First-principles data

crystal & symmetry & case & theory & result & lab value \\
\hline
Na$_3$SeO$_4$F & P$\bar{4}$3m, #215 & - & HSE06 & calculated minimum direct band gap 6.398 eV & - \\
TiAuAgCs$_2$S$_4$ & C222, #21 & at 0.5 GPa & r2SCAN & calculated minimum direct band gap 2.031 eV & - \\
SnCdK$_2$Br$_6$ & R3, #146 & - & evGW0@r2SCAN & calculated minimum direct band gap 3.970 eV & - \\
Al$_2$GeSe & I$\bar{4}$2d, #122 & +3% biaxial strain in the (001) plane, other dimensions held & DD-RSH-CAM & calculated minimum direct band gap 1.849 eV & - \\
rhombohedral RaPbSe2 & R-3m, rhombohedral & - & r2SCAN & calculated minimum direct band gap 1.925 eV & - \\
In3AlP4 & Pm & - & revPBE0 & calculated minimum direct band gap 2.633 eV & In3AlP4 (alloy, P63mc): band gap = 2.05 eV (nanostructure, 300 K, cathodoluminescence) \\
PbAg$_2$SrCl$_6$ & R$\bar{3}$, #148 & - & PBEsol & calculated minimum direct band gap 3.308 eV & - \\
Al$_2$C & P6$_3$/mmc, #194 & - & HSE06 & calculated minimum direct band gap 1.163 eV & - \\
AgHI2 & I4/mcm & - & DD-r2SCANH & calculated minimum direct band gap 2.676 eV & - \\
InScAl3N5 & R3m & +2.4% uniaxial strain along [0001], other dimensions held & HSE06 & calculated minimum direct band gap 2.524 eV; E$_{strained}$ − E$_{unstrained}$ 8.152 meV per atom; uniaxial stress σ (positive in tension) 8.833 GPa & - \\
AgCu$_3$Cl$_4$ & I$\bar{4}$2m, #121 & +1.6% biaxial strain in the (001) plane, other dimensions held & r2SCAN & calculated minimum direct band gap 0.703 eV & - \\
Zn$_4$CdMgO$_6$ & Pmm2, #25 & - & AK13 & calculated minimum direct band gap 1.717 eV & - \\
NaH$_2$I & Pmmn, #59 & - & PBEsol & calculated minimum direct band gap 4.002 eV & - \\
RuYNaH$_6$ & F$\bar{4}$3m, #216 & - & PBE0 & calculated minimum direct band gap 4.779 eV; G$_{VRH}$ 50.12 GPa; Hill-averaged Young's modulus 122.1 GPa; second-order elastic constant C$_{11}$ 141.9 GPa; second-order elastic constant C$_{12}$ 37.24 GPa; second-order elastic constant C$_{44}$ 48.69 GPa & - \\
TiNaKF$_6$ & P312, #149 & +1% biaxial strain in the (10-10) plane & r2SCAN+D3(BJ) & calculated minimum direct band gap 5.649 eV & - \\
In$_4$Tl$_2$KRbTe$_4$ & C2/m, #12 & on the lattice of RbKTl2Au4Te4 & r2SCAN & calculated minimum direct band gap 0.408 eV & - \\
BiLi$_2$Rb$_4$Sb & Amm2, #38 & +1.5% uniaxial strain along [001] & evGW0@PBEsol & calculated minimum direct band gap 1.379 eV & - \\
HfCdAu$_2$Se$_2$Te$_2$ & Fmm2, #42 & - & AM05 & calculated minimum direct band gap 0.635 eV & - \\
WNa$_3$O$_3$F$_3$ & R3, #146 & +2.4% uniaxial strain along [0001], other dimensions held & PBEsol & calculated minimum direct band gap 4.727 eV & - \\
Ca$_2$GeS$_3$ & P$\bar{3}$m1, #164 & on the lattice of Ca2SnS3 & PBEsol & calculated minimum direct band gap 1.810 eV & - \\
YNbO$_4$ (yttrium niobate) & Cmmm, #65 & - & r2SCAN0 & calculated minimum direct band gap 5.125 eV & YNbO4 (C2/c): band gap = 4.1 eV (powder, absorption edge and luminescence excitation) \\
ordered GeS0.25Se0.25Te0.5 & R3m, rhombohedral & -1.5% biaxial strain in the (0001) plane, other dimensions held & HSE12s & calculated minimum direct band gap 0.833 eV; E$_{strained}$ − E$_{unstrained}$ 4.601 meV per atom; ⟨σ$_∥$⟩ (tension positive) -2.054 GPa & - \\
RhNaTl$_2$F$_6$ & Fm$\bar{3}$m, #225 & - & HSE06@PBE & calculated minimum direct band gap 3.965 eV & - \\
Ruddlesden-Popper barium orthostannate & - & +0.5% uniaxial strain along [001] & GW (G0W0 from HSE06) & calculated minimum direct band gap 5.426 eV & - \\
Sn2PbSiO8 & C2/m & - & DD-r2SCANH & calculated minimum direct band gap 2.823 eV & - \\
IrKS$_2$ & R3m, #160 & - & GW (G0W0 from HSE06) & calculated minimum direct band gap 2.601 eV & - \\
cubic potassium tantalate & - & +2% uniaxial strain along [111] & HSE06 & calculated minimum direct band gap 4.063 eV; E$_{strained}$ − E$_{unstrained}$ 4.196 meV per atom; uniaxial stress σ (positive in tension) 5.545 GPa & unstrained KTaO3 (Pm-3m): smallest direct gap = 4.15 eV (295 K, spectroscopic ellipsometry) \\
HgK$_2$SiS$_2$Se$_2$ & C2, #5 & - & SCAN & calculated minimum direct band gap 1.692 eV & - \\
InSbS$_3$ & Cmc2$_1$, #36 & - & r2SCAN+D3(BJ) & calculated minimum direct band gap 1.416 eV & - \\
Pd$_2$Rb$_3$KH$_4$ & Amm2, #38 & -2.4% uniaxial strain along [010] & r2SCAN & calculated minimum direct band gap 1.408 eV & - \\
TiTlAuAg$_2$O$_4$ & P$\bar{4}$2m, #111 & - & HSE06 & calculated minimum direct band gap 2.167 eV & - \\
Cs2GeCl2I2 & I4/mmm & - & r2SCAN & calculated minimum direct band gap 1.860 eV & - \\